DFT results

In the lab, PtAl2 (Fm-3m) shows a formation enthalpy of -252 kJ/mol (quoted from the de Boer and Pretorius compilations). Within HSE06, fluorite-type platinum dialuminide is found to have a formation energy from the elements of -1.01 eV per atom.
Within r2SCAN, hexagonal CaHgGe in #194 is found to have a formation energy from the elements of -0.51 eV per atom.
rhombohedral NbIn in #166 was studied in r2SCAN, where its ρ<sub>calc</sub> equals 8.271 g/cc, its mean nearest-neighbour distance equals 2.941 Å, its a-axis lattice constant equals 5.527 Å, its cell length c equals 14.19 Å and its mean bond length at the In site for 6-fold coordination equals 3.118 Å.
φ-AgIn<sub>2</sub> in #140 was studied in HSE06 (remark: doubtful: it includes the strain energy of another functional's geometry), where its formation energy from the elements equals -0.05 eV per atom.
Within DD-RSH-CAM, cubic KBaP in #216 is found to have a calculated electronic band gap of 2.11 eV.
Within HSE06, hexagonal CuCNSe in #186 is found to have a hole effective mass (harmonic mean over directions) of 0.583 m_0.
trigonal NbSeS in #156 (1/1 superlattice) was studied in rev-vdW-DF2, where its calculated electronic band gap equals 0.00 eV.
Within LDA, tetragonal AgHfZrPd in #99 (remark: doubtful: it includes the strain energy of another functional's geometry) is found to have a formation energy from the elements of -0.41 eV per atom.